[hybrid DFT (HSE06)] Ca₄TbO(BO₃)₃ [Cm] (remark: 4f levels left out): theoretical least direct gap = 6.23 eV
[hybrid DFT (HSE06)] SrTm2S4 [Pnma] (remark: 4f levels left out): theoretical least direct gap = 2.73 eV, theoretical band gap with spin-orbit coupling = 2.71 eV
[hybrid DFT (HSE06)] RbKSiS₃ [C2/m]: theoretical least direct gap = 3.94 eV, theoretical band gap with spin-orbit coupling = 3.88 eV, density = 2.35 g/cm³, energy above competing phases = -2 meV/atom
[hybrid DFT (HSE06)] CsYHgSe3 [Cmcm]: theoretical least direct gap = 2.36 eV; vs measured: band gap 2.54 eV (single crystal, (001) face, single-crystal optical absorption)
[hybrid DFT (HSE06)] ZnIn2SnSb4 [I-42m]: theoretical least direct gap = 0.41 eV, theoretical band gap with spin-orbit coupling = 0.15 eV
[HSE06+D3] BaCu2SnSe4 [Ama2]: theoretical least direct gap = 1.75 eV, theoretical band gap with spin-orbit coupling = 1.68 eV, density = 5.77 g/cm³, energy above competing phases = 1 meV/atom; vs measured: band gap 1.72 eV (powder), band gap 1.8 eV, density 5.555 g/cm³ (orthorhombic, calculated from X-ray cell)
[B3LYP] CaC2-I [I4/mmm]: theoretical least direct gap = 4.39 eV, density = 2.15 g/cm³, energy above competing phases = 7 meV/atom; vs measured: density 2.22 g/cm³ (tetragonal, 298 K)
[hybrid DFT (HSE06)] Sr₂AgO₂Cl [R3̄m]: theoretical least direct gap = 4.41 eV, theoretical band gap with spin-orbit coupling = 4.18 eV
[hybrid DFT (HSE06)] luzonite Cu₃AsS₄: theoretical least direct gap = 1.25 eV, theoretical band gap with spin-orbit coupling = 1.17 eV, density = 4.43 g/cm³, energy above competing phases = -31 meV/atom; vs measured: band gap 1.2 eV, density 4.478 g/cm³ (luzonite, 299 K, X-ray diffraction)
[hybrid DFT (HSE06)] CuZn₃InS₅ [P1]: theoretical least direct gap = 2.18 eV
[DFT (r2SCAN)] BiAlTeO₆ [P312]: theoretical least direct gap = 3.25 eV
[hybrid DFT (HSE06)] NaCa₂Cl₅ [Cmcm]: theoretical least direct gap = 6.63 eV
[hybrid DFT (HSE06)] KBaAsO₄ [Pnma]: theoretical least direct gap = 6.03 eV, theoretical band gap with spin-orbit coupling = 6.03 eV
[hybrid DFT (HSE06)] BaSrMgTeO₆ [F4̄3m]: theoretical least direct gap = 4.34 eV, theoretical band gap with spin-orbit coupling = 4.34 eV, density = 6.08 g/cm³, energy above competing phases = 10 meV/atom
[hybrid DFT (HSE06)] Ba₃CdTa₂O₉ [P3̄m1]: theoretical least direct gap = 5.28 eV
[hybrid DFT (HSE06)] ZnSiAsP [I212121]: theoretical least direct gap = 1.86 eV
[HSE06+D3] Cd₄Te₃Se [Pmm2]: theoretical least direct gap = 1.48 eV, theoretical band gap with spin-orbit coupling = 1.24 eV, density = 5.92 g/cm³, energy above competing phases = 9 meV/atom
[hybrid DFT (HSE06)] ZnMnSi₂O₆ [C2/c]: theoretical least direct gap = 4.10 eV
[hybrid DFT (HSE06)] orthorhombic Cd₂SnO₄: theoretical least direct gap = 2.12 eV, theoretical band gap with spin-orbit coupling = 2.08 eV, density = 7.63 g/cm³, energy above competing phases = 21 meV/atom
[hybrid DFT (HSE06)] Zn₂Sn₂Sb₃P [C2]: theoretical least direct gap = 0.58 eV, density = 5.44 g/cm³, energy above competing phases = 23 meV/atom
[hybrid DFT (HSE06)] BaCd₂O₃ [P3̄m1]: theoretical least direct gap = 2.38 eV
[hybrid DFT (HSE06)] Tl2HgSiSe4 [I-42m]: theoretical least direct gap = 1.32 eV
[hybrid DFT (HSE06)] CdGaAsS [Pca2₁]: theoretical least direct gap = 1.72 eV, theoretical band gap with spin-orbit coupling = 1.64 eV
[hybrid DFT (HSE06)] MgCdS2 [P-4m2]: theoretical least direct gap = 3.15 eV, theoretical band gap with spin-orbit coupling = 3.12 eV
[hybrid DFT (HSE06)] CdTi₂O₅ [Cmcm]: theoretical least direct gap = 4.35 eV
[hybrid DFT (HSE06)] Ag₂AlBS₄ [I4̄]: theoretical least direct gap = 3.41 eV
[hybrid DFT (HSE06)] TiGeO₄ [I4₁md]: theoretical least direct gap = 3.16 eV, theoretical band gap with spin-orbit coupling = 3.16 eV
[hybrid DFT (HSE06)] Ba₂Cu₃VS₆ [C2/c]: theoretical least direct gap = 1.65 eV
[hybrid DFT (HSE06)] Pb2Bi2Se5 [P-3m1]: theoretical least direct gap = 0.74 eV
[hybrid DFT (HSE06)] BaB₂O₄ [Pbcn]: theoretical least direct gap = 6.51 eV
[hybrid DFT (HSE06)] Sr2GdTaO6 [P21/c]: theoretical least direct gap = 5.29 eV
[hybrid DFT (HSE06)] CaGd₄O₇ [P1̄]: theoretical least direct gap = 5.33 eV, density = 7.22 g/cm³, energy above competing phases = 46 meV/atom